At the r2SCAN level, AuCaBaSb [F-43m, cubic] shows a lowest optical phonon at the zone centre (negative if imaginary) of 42.88 cm⁻¹.
According to r2SCAN, HgKRbP [P6_3mc, hexagonal] has a lowest optical phonon at the zone centre (negative if imaginary) of -34.83 cm⁻¹.
According to PBEsol, KCdSbI5Br [P1] (remark: doubtful) has a hole mass (harmonic mean over directions) of 1.813 m_e.
According to HSE06, L12 CuAu3 (remark: without LO-TO splitting) has a top optical phonon of 154 cm-1.
According to r2SCAN, SnSi5C4Ge2 [P3m1] has a lowest optical phonon at the zone centre (negative if imaginary) of 56.03 cm⁻¹.
At the r2SCAN level, Cu2AgAsTe4 [I-42m, tetragonal] (+0.8% (001) biaxial strain) shows a computed band gap of 0.00 eV.
According to LDA, AlGa2InAs4 [P3m1, trigonal] (remark: without LO-TO splitting) has a top optical phonon of 369 cm-1.
According to r²SCAN+D3(BJ)-ATM, Ti2HfSiC4 [P3m1, trigonal] (+0.8% (0001) biaxial strain) has a volume of 13.0 Å³/atom.
At the r2SCAN level, BiCa2K2As [P4mm, tetragonal] shows a mean electron mass of 0.23 m_e.
According to PBEsol, TlRbO2 [R-3m, rhombohedral] (remark: without LO-TO splitting) has a top optical phonon of 411 cm-1.
In experiments on In0.6Al0.4P (alloy, P63mc), the band gap is 2.23 eV (nanostructure, 300 K, photoluminescence). At the HISS level, ordered In0.6Al0.4P [I-4m2, tetragonal] shows a computed smallest direct gap of 2.381 eV.
According to PBEsol, BiIrSr2O6 [P-1, triclinic] (remark: not the ground state) has an energy of formation of -1.79 eV/atom.
According to r²SCAN+SOC, Cu3AuMg4 [P4/mmm, tetragonal] has an energy of formation of -0.21 eV/atom.
At the r2SCAN level, AlB2N3 [Imm2] (at 5 GPa) shows a volume of 7.2 Å³/atom.
According to r²SCAN+D4, Al5In2P7 [R3m, rhombohedral] has an energy of formation of -0.61 eV/atom.
Measurements on MnSe (Fm-3m) find a volume of 20.66 Å³/atom (diffraction). At the r2SCAN level, α-MnSe [Fm-3m] (remark: not the ground state) shows a volume of 20.5 Å³/atom.
At the mBEEF level, Ti2Ta4N3 [Cm] shows a volume of 12.6 Å³/atom.
In the lab, NbN (hexagonal epsilon-NbN, P63/mmc) at ambient pressure shows a Poisson's ratio of 0.272 (ceramic, 300 K, ultrasonic interferometry), a longitudinal speed of sound of 8.77 km/s (ceramic, 300 K, ultrasonic interferometry), a transverse speed of sound of 4.91 km/s (ceramic, 300 K, ultrasonic interferometry) and a Debye temperature of 738 K (ceramic, 300 K, from elastic constants, ultrasonic interferometry). According to PBEsol, WC-type niobium nitride (at a pressure of 5 GPa) has an elastic constant C33 of 845.4 GPa, an elastic constant C44 of 246.2 GPa, a Poisson's ratio (Hill average) of 0.230, a longitudinal speed of sound in a polycrystal of 8.940 km/s, a transverse speed of sound in a polycrystal of 5.295 km/s and an elastic Debye temperature of 797.6 K.
According to HSE06, MoMgBr6 [R-3, rhombohedral] has a net moment of 0.25 μB/atom.
According to LDA (VWN), NbTaHf [I4mm, tetragonal] has a density of states within about 0.2 eV of the Fermi level of 1.382 states/eV per atom and a mean Fermi velocity of 3.608 10⁵ m/s.
According to PET-MAD-S 1.6 (machine-learned potential), In3Sb2 [P-3m1, trigonal] has a volume of 30.5 Å³/atom.
According to MACE-MPA-0 (machine-learned potential), Zr2Nb2CO3 [Cmmm] (remark: doubtful: it relaxed to a cell whose proportions differ from the given one's by over 8%; without LO-TO splitting) has a top optical phonon of 582 cm-1.
According to HSE06, SnGe5Se5Te [P3m1, trigonal] has a lowest optical phonon at the zone centre (negative if imaginary) of 32.05 cm⁻¹.
At the PBEsol level, Pt3Ge [I4/mcm, tetragonal] shows an energy of formation of -0.34 eV/atom.